Calculated properties

Ir2CoAl4 in R-3m was studied in HSE06 hybrid DFT, where its density of states N(E) averaged over approximately E_F ± 0.2 eV equals 0.407 states/eV per atom.
Experimentally, HfS3 (monoclinic ZrSe3-type, P21/m) has a smallest direct gap of 2.3 eV (nanostructure, UV-vis-NIR absorption). Within HSE06+D3, HfS3 in P21/m (+3.6% shear strain between [100] and [010]) is found to have a theoretical minimum vertical band gap of 1.834 eV, a ΔE vs. the undeformed cell of 3.079 meV/atom and a stress in shear of 1.333 GPa.
Within MACE-MPA-0 (machine-learned potential), BaAgBSe3 in C2/m (at 6 GPa) is found to have a V/N of 23 Å³/atom.
Within MGGAC, Ga7As3Sb4 in R3m is found to have a hole effective mass (harmonic mean over directions) of 0.205 mₑ.
Within HSE06 hybrid DFT, BaScAgSe3 in Cmcm, #63 is found to have a theoretical minimum vertical band gap of 2.014 eV.
Within r2SCAN meta-GGA, hcp cobalt (+1% axial strain in the [1-100] direction) (remark: doubtful: the result may have an error that comes from the set-up or the analysis) is found to have a frequency of the lowest Γ-point optical mode (negative values denote imaginary frequencies) of -274.2 1/cm.
Within DFT (PBEsol), CaSnTe2 in P1, #1 is found to have a lattice parameter along the a axis of 4.456 Å, a cell parameter along the b axis of 4.455 Å, a c of 6.307 Å, a calculated density of 5.491 g/cm³, an average nearest-neighbor distance of 3.147 Å and an avg. distance from Sn to its 3 NNs of 3.149 Å.
Pb2ZrTiO6 (PZT 50/50) in Pm, #6 was studied in DFT-LDA (remark: doubtful: it includes the strain energy of another functional's geometry), where its heat of formation equals -2.6 eV/atom.
In5Sb3Te3 in Pmm2, #25 was studied in DFT-LDA, where its frequency of the lowest Γ-point optical mode (negative values denote imaginary frequencies) equals 24.23 1/cm.
FeRuSi8 in Cmmm was studied in DFT (PBEsol), where its frequency of the lowest Γ-point optical mode (negative values denote imaginary frequencies) equals -72.11 1/cm.
Within r2SCAN+D3(BJ)-ATM, CuAg2C3N3S3 in Cm, #8 (+3.6% biaxial strain parallel to (001)) is found to have a theoretical minimum vertical band gap of 2.484 eV.
Tl2MoO2S2 in C2/c was studied in DFT (PBEsol), where its theoretical minimum vertical band gap equals 1.925 eV.
Within r2SCAN meta-GGA, Cs3K2LiSb2 in R-3m, #166 is found to have a theoretical minimum vertical band gap of 1.670 eV.
Within SCAN, YNiZn4 in P-6m2, #187 (remark: doubtful: it includes the strain energy of another functional's geometry) is found to have a heat of formation of -0.4 eV/atom.
Within MACE-MPA-0+D3(BJ) (machine-learned potential), In2Se2S in Cm is found to have a heat of formation of -0.6 eV/atom.
In2GaAl2N5 in R3m, #160 (+2% axial strain in the [1-100] direction) was studied in r2SCAN meta-GGA, where its lattice parameter along the a axis equals 3.319 Å, its c equals 40.56 Å, its calculated density equals 5.525 g/cm³, its average nearest-neighbor distance equals 1.950 Å, its shortest Ga–neighbor distance in the first coordination shell equals 1.952 Å and its longest Ga bond length in the first coordination shell equals 2.016 Å.
Within SOGGA11, Sn2Pb4SiO8 in I-4m2, #119 (remark: doubtful: it includes the strain energy of another functional's geometry) is found to have a heat of formation of -1.2 eV/atom.
TiTaNb in I4mm, #107 was studied in PET-OMat-S (machine-learned potential), where its frequency of the lowest Γ-point optical mode (negative values denote imaginary frequencies) equals 137.6 1/cm.
SrCa5Te6 in C2/m, #12 was studied in rSCAN, where its theoretical E_g equals 1.9 eV.
Within M06-SX, HfZn2Sb in I-4m2 is found to have a theoretical E_g of 0.0 eV.
MgGe2I6 in C2/m, #12 was studied in SCAN+rVV10 (remark: doubtful), where its hole effective mass (harmonic mean over directions) equals 0.877 mₑ.
Cd3MgSeTe3 in Pmm2 was studied in PET-OMAD-S (machine-learned potential), where its incompressibility equals 40 GPa.
Within r2SCAN meta-GGA, TaRhAu2 in P4/mmm (on the lattice of TaRhNi2) is found to have an average nearest-neighbor distance of 2.611 Å and an average nearest-neighbor distance at the 12-coordinate Au site of 2.631 Å.
SrAg2GaAl in Imm2, #44 (at the lattice parameters of SrAg2GaSn) was studied in DFT-LDA, where its theoretical E_g equals 0.0 eV.